Q: What does DFT-PBEsol give for trigonal Ga5AlAs6 (gallium aluminum arsenide) (space group P3m1, #156) (+2.4% (0001) biaxial strain)?
A: The strain-induced change in total energy is 12.07 meV atom⁻¹ and the average in-plane stress (tensile positive) is 3.478 GPa.

Task: estimate the DFT-PBE result for trigonal copper indium disulfide (space group P3m1, #156).
Answer: volume 22.1 Å³/atom
When CuInS2 (I-42d) is measured, the volume is 21.22 Å³/atom (diffraction).